Simulation summary

Sc₉K₂CsTe₁₂ [P-31m] by r2SCAN+rVV10 => B0 45 GPa
ZnHPTeO6 [P21] by r2SCAN+D4 => B0 54 GPa
Ba₂₄CsO₂₄ [Cmmm] by r2SCAN+rVV10 => B0 23 GPa
Ni₆NbSi [Pm-3m] by r2SCAN meta-GGA => B0 232 GPa
K₂TeO₄ [Pbcn] by r2SCAN meta-GGA => B0 51 GPa
Zr2O2Te [P-3m1] by r2SCAN meta-GGA => B0 137 GPa
CuY [Cmcm] by r2SCAN meta-GGA => B0 70 GPa [measured: CuY (Pm-3m): bulk modulus 70.1 GPa (single crystal, from measured single-crystal elastic constants)]
Li2NiGa [F-43m] by DFT (PBEsol) => B0 74 GPa
CaY₄AgSiBi [Fmmm] by DFT (PBEsol) => B0 61 GPa
Ir₂CsP₂ [I4/mmm] by r2SCAN+rVV10 => B0 76 GPa
Zr₃Sc₄KN₈ [R-3m] by r2SCAN meta-GGA => B0 180 GPa
Mg3In2Cl8 [P63mc] by r2SCAN+rVV10 => B0 14 GPa
SrNi2Zn3 [P4/nmm] by r2SCAN+rVV10 => B0 53 GPa
Cr2TiN2H [P-3m1] by r2SCAN meta-GGA => B0 169 GPa
LaFe4P12 [Im-3] by r2SCAN meta-GGA => B0 164 GPa [measured: bulk modulus 150 GPa (powder, high-pressure synchrotron XRD)]
V₃Sr₅O₁₃ [P6₃/m] by r2SCAN meta-GGA => B0 74 GPa
V₂AgO₆ [Pbcn] by r2SCAN+U => B0 125 GPa
PdSbO4 [Cmmm] by r2SCAN meta-GGA => B0 201 GPa
Pb₂Nb₄Ta₁₉ [P4/mmm] by r2SCAN meta-GGA => B0 158 GPa
SnBe₂SiAs₄ [P222₁] by r2SCAN+rVV10 => B0 77 GPa
AlGaSi₂Se₂ [R-3m] by r2SCAN+rVV10 => B0 40 GPa
HgTa₄Te₂ [I4/mmm] by r2SCAN meta-GGA => B0 51 GPa
spinel WNa₂O₄ by r2SCAN+U => B0 60 GPa
davemaoite (CaSiO₃) [Pm-3m] by r2SCAN meta-GGA => B0 244 GPa [measured: bulk modulus 246 GPa (perovskite, third-order Birch-Murnaghan fit, X-ray diffraction compression)]
Th2Ni11Zn6 [R-3m] by r2SCAN meta-GGA => B0 150 GPa
FeSe [I-4m2] by r2SCAN+rVV10 => B0 59 GPa [measured: FeSe (P4/nmm): bulk modulus 31 GPa (high-resolution neutron powder diffraction)]
Cu2CdSiS4 [I-42m] by r2SCAN+rVV10 => B0 85 GPa
Pt₂La₂O₅ [P4₂/m] by r2SCAN meta-GGA => B0 149 GPa
Pt₅HfSb₂ [I4/mmm] by r2SCAN meta-GGA => B0 55 GPa
In₃GeO₆ [Cmc2₁] by r2SCAN meta-GGA => B0 143 GPa
double perovskite TaLa₂LiO₆ by r2SCAN meta-GGA => B0 103 GPa
Al₃FeZrSc [R3m] by r2SCAN meta-GGA => B0 109 GPa